DFT results

HSE06 run on BaMgZrSe4 (space group P4/nbm) finished: volume = 32.6 A^3/atom
PET-MAD-S 1.6 (machine-learned potential) run on tetragonal PdMo₂Ti₃ (space group P4/mmm, tetragonal) finished: volume = 15.7 A^3/atom
PET-OMat-S (machine-learned potential) run on VCo2Zn (space group I4/mmm) finished: volume = 11.7 A^3/atom
PET-OMat-S (machine-learned potential) run on trigonal InLiCs₂Cl₆ (space group P-3m1, trigonal) finished: volume = 31.0 A^3/atom [experimental value: InLiCs2Cl6 (R-3m): volume 28.02 Å³/atom (diffraction)]